DFT results

LDA run on chalcopyrite silver gallium sulfide finished: shear modulus (Hill average) = 23.07 GPa, Young's modulus (Hill average) = 63.10 GPa, elastic constant C11 = 101.6 GPa, elastic constant C12 = 72.51 GPa, elastic constant C13 = 68.50 GPa, elastic constant C33 = 93.32 GPa [lab value: shear modulus = 19 GPa, Young's modulus = 52 GPa, C11 = 87.9 GPa (chalcopyrite, Brillouin scattering), C12 = 58.4 GPa (chalcopyrite, Brillouin scattering), C13 = 59.6 GPa (average of published measurements), C33 = 75.8 GPa (chalcopyrite, Brillouin scattering)]